Simulation summary

| crystal | symmetry | system | expt. | functional | result |
|---|---|---|---|---|---|
| rock-salt BaS | Fm-3m | +1.6% biaxial strain in the (111) plane | - | mBEEF | energy relative to the unstrained cell 3.543 meV/atom; mean in-plane stress, positive in tension 1.149 GPa |
| CoNiAuAgSn4 | Cm | - | - | HSE | calculated band gap 0.00 eV |
| MnB2SiO6 | R-3 | - | - | r²SCAN | electron effective mass 2.72 electron masses |
| Hf4CoGa3 intermetallic | Pmm2 | - | - | GGA-PBEsol | formation energy -0.50 eV per atom |
| calcium iridium oxide (CaIrO3) | P6_322 | at 4 GPa | CaIrO3 (Cmcm) at ambient pressure: volume = 11.30 Å³/atom (100 K, diffraction) | HSE | volume 13.1 Å³ per atom |
| V7Rh intermetallic | I4/mmm | -3% biaxial strain in the (001) plane | - | GGA-PBEsol | calculated band gap 0.00 eV |
| C16H8N2 | P-1 | at 2 GPa | C16H8N2 (P-1) at ambient pressure: volume = 10.38 Å³/atom (103 K, diffraction) | PET-MAD-S 1.6+D3(BJ) (machine-learned potential) | volume 9.1 Å³ per atom |
| MnCo3Al2Ga2 intermetallic | P4/mmm | P4/mmm order with 25% unlike pairs | - | GGA-PBEsol | magnetic moment 0.26 μB per atom |